First-principles data

crystal & symmetry & case & theory & result & observed \\
\hline
L12-ordered Fe$_3$Pt & - & - & MACE-MPA-0 (machine-learned potential) & atomic volume 13.1 Å³/atom & volume 12.97 Å³/atom (diffraction) \\
Mo$_3$Se$_4$Te$_4$V & Pm, no. 6 & uniaxial [010] strain of -4.5% & PBEsol & DOS within ~0.4 eV of E$_F$ 0.389 states/eV per atom & - \\
Ge$_2$NbPd$_3$ & P6$_3$/mmc, no. 194 & - & AM05 & DOS within ~0.4 eV of E$_F$ 0.694 states/eV per atom & - \\
BrMnS$_2$Sb & C2/m, no. 12 & (001) in-plane biaxial strain of -3%, no out-of-plane cell relaxation & r2SCAN+rVV10 & magnetic moment per atom 1.00 μ_B/atom & - \\
Nb3MoN4 & P-6m2 & - & rSCAN & DOS within ~0.2 eV of E$_F$ 0.269 states/eV per atom & - \\
Ag2CO3 & P21/m & +2% uniaxial strain along [001] & DD-r2SCANH & calculated energy band gap 2.89 eV & unstrained Ag2CO3 (monoclinic, P21/m): band gap 2.5 eV \\
VCo & Pm-3m & +3% uniaxial strain along [111] & HSE06 & DOS within ~0.2 eV of E$_F$ 0.229 states/eV per atom; degree of spin polarisation around E$_F$ 59.09 %; highest spin moment of any atom 1.814 Bohr magnetons & - \\
BaAl4 & I4/mmm & +1.5% biaxial strain in the (001) plane & PBEsol+D3 & DOS within ~0.2 eV of E$_F$ 0.295 states/eV per atom; ΔE vs. the undeformed cell 3.191 meV/atom; mean biaxial stress (tension positive) 1.414 GPa & - \\
Ag$_2$FeO$_4$Zn & P2/m, no. 10 & 120° spin spiral & PBEsol & DOS within ~0.4 eV of E$_F$ 0.383 states/eV per atom; highest spin moment of any atom 1.690 Bohr magnetons; energy difference E − E(ferromagnetic start) -1.502 meV per Fe atom & - \\
CaC4O4 & I41/amd & -1.6% uniaxial strain along [100] & PBEsol & calculated energy band gap 3.67 eV & - \\
CuOPTh & P4/nmm, no. 129 & (110) in-plane biaxial strain of +2%, no out-of-plane cell relaxation & MACE-MPA-0 (machine-learned potential) & ΔE vs. the undeformed cell 11.36 meV/atom; mean biaxial stress (tension positive) 5.586 GPa & - \\
CdSiAs2 & Pmn21 & - & PBEsol & atomic volume 24.1 Å³/atom & - \\
CoW$_8$ & I4/mmm, no. 139 & - & PBEsol & calculated energy band gap 0.00 eV & - \\
Cd$_2$MgO$_3$ & P3m1, no. 156 & - & LAK & calculated smallest valence-to-conduction band gap at the same k-point 0.366 eV & - \\
At$_2$Mg & P$\bar{3}$m1, no. 164 & - & LDA & electron effective mass m* 0.14 m₀ & - \\
GaScN2 & P-3m1 & - & HSE06+D3 & atomic volume 12.0 Å³/atom & - \\